Formula & Space group & Method & Remark & Longitudinal wave velocity of the polycrystalline aggregate [km/s] & Speed of sound (shear waves, polycrystal) [km/s] & Θ_D (elastic) [K] & measured \\
\hline
monoclinic InGa5AsSb5 & #8 & PET-OMat-S (machine-learned potential) & - & 3.860 & 2.237 & 238.0 & - \\
cubic indium phosphide & #216 & PBE+D4 & - & 4.756 & 2.569 & 289.8 & longitudinal speed of sound 5.13 km/s, transverse speed of sound 3.1 km/s, Debye temperature 322 K (calorimetric, low-temperature specific heat) \\
monoclinic Sc2TaNbO8 & #5 & DFT-PBE & - & 6.063 & 2.992 & 445.9 & - \\
orthorhombic In2AlP2Sb & #44 & DFT-PBEsol & - & 4.724 & 2.573 & 286.9 & - \\
spinel cadmium chromium selenide & #227 & MACE-MPA-0 (machine-learned potential) & - & 4.189 & 2.046 & 240.0 & Debye temperature 360 K (spinel, 90 K) \\
monoclinic Al2AsP & #8 & GFN1-xTB (tight binding) & - & 6.033 & 3.273 & 391.3 & - \\
cubic BaSr3S4 & #221 & DFT-PBE & - & 4.816 & 2.826 & 302.3 & - \\
Si2Ge5C & P-42m & DFT-r2SCAN & - & 6.253 & 3.779 & 464.7 & - \\
monoclinic SnSi4GeC4 & #8 & PET-OMAD-S (machine-learned potential) & - & 8.173 & 4.870 & 682.4 & - \\
monoclinic Al4AsP3 & #8 & PET-OMat-S (machine-learned potential) & - & 7.180 & 4.090 & 486.6 & - \\
zinc-blende InSb & F-43m & PBE+D3(BJ) & doubtful: the k-mesh, or the interpolation on it, may be too coarse & 3.375 & 1.606 & 163.6 & longitudinal speed of sound 3.66 km/s (298 K), transverse speed of sound 1.91 km/s (293 K), Debye temperature 200 K (zincblende, 0 K) \\
monoclinic Cd2MgZnS3Te & #6 & DFT-PBEsol & - & 4.233 & 2.011 & 230.6 & - \\
zinc-blende GaSb & F-43m & MACE-MPA-0 (machine-learned potential) & - & 3.943 & 2.180 & 233.1 & longitudinal speed of sound 4.26 km/s (298 K), transverse speed of sound 2.52 km/s, Debye temperature 266 K \\
triclinic In2Ga4P2Sb3As & #1 & PET-OMAD-S (machine-learned potential) & - & 4.195 & 2.329 & 259.9 & - \\
cubic CsHgCl3 & Pm-3m & RPBE & doubtful & 3.380 & 1.693 & 178.4 & - \\
diamond cubic silicon & #227 & DFT-r2SCAN & - & 9.050 & 5.467 & 661.6 & longitudinal speed of sound 8.47 km/s, transverse speed of sound 5.41 km/s, Debye temperature 645 K (compiled low-temperature limit) \\
monoclinic TaNbN2 & #7 & DFT-PBE & - & 7.519 & 4.598 & 680.9 & - \\
cubic Cs3RbF4 & #221 & DFT-r2SCAN & - & 3.052 & 1.585 & 178.0 & - \\
cubic SrSnO3 & Pm-3m & MACE-MPA-0+D3(BJ) (machine-learned potential) & - & 6.555 & 3.789 & 524.5 & - \\
monoclinic InGaAl5PAs6 & #8 & PET-OMAD-S (machine-learned potential) & - & 5.253 & 2.916 & 339.3 & - \\
ZB gallium arsenide & - & DFT-PBE & doubtful: the k-mesh, or the interpolation on it, may be too coarse & 4.439 & 2.658 & 303.8 & longitudinal speed of sound 5.15 km/s (acoustic velocity for backward Brillouin scattering), transverse speed of sound 3.35 km/s (single crystal, 300 K, piezoelectrically active shear mode), Debye temperature 360 K (300 K) \\
tetragonal MgCdSi2As4 & #82 & DFT-PBEsol & - & 4.895 & 2.609 & 303.2 & - \\
spinel zinc indate & - & MACE-MPA-0 (machine-learned potential) & - & 5.722 & 2.977 & 419.5 & - \\
Sc2AlInN4 & Pmmm & DFT (LDA) & - & 8.709 & 5.217 & 782.7 & - \\
tetragonal Mn2ZnAl & #123 & DFT-PBEsol & - & 6.008 & 3.412 & 483.3 & - \\
B2 AlCo & - & PET-MAD-S 1.6 (machine-learned potential) & - & 7.444 & 4.751 & 694.4 & Debye temperature 630 K (calorimetric, adiabatic low-temperature calorimetry) \\
tetragonal AlInGa2Sb4 & #111 & DFT-PBEsol & - & 3.968 & 2.211 & 235.4 & - \\
cuprite copper(I) oxide & - & DFT-r2SCAN & - & 4.698 & 1.088 & 158.3 & longitudinal speed of sound 4.5 km/s (single crystal), Debye temperature 188 K (cuprite, 298 K) \\
orthorhombic SnSiGe2O8 & #44 & DFT-PBEsol & - & 8.108 & 4.532 & 703.9 & - \\
zinc-blende SiGe & - & DFT-PBE & - & 6.245 & 3.837 & 450.6 & - \\
monoclinic Al4In2PAs5 & #6 & PET-MAD-S 1.6 (machine-learned potential) & - & 5.123 & 2.863 & 328.0 & - \\
AlIn4As3Sb2 & Cm & PET-MAD-S 1.6 (machine-learned potential) & - & 4.007 & 2.180 & 234.0 & - \\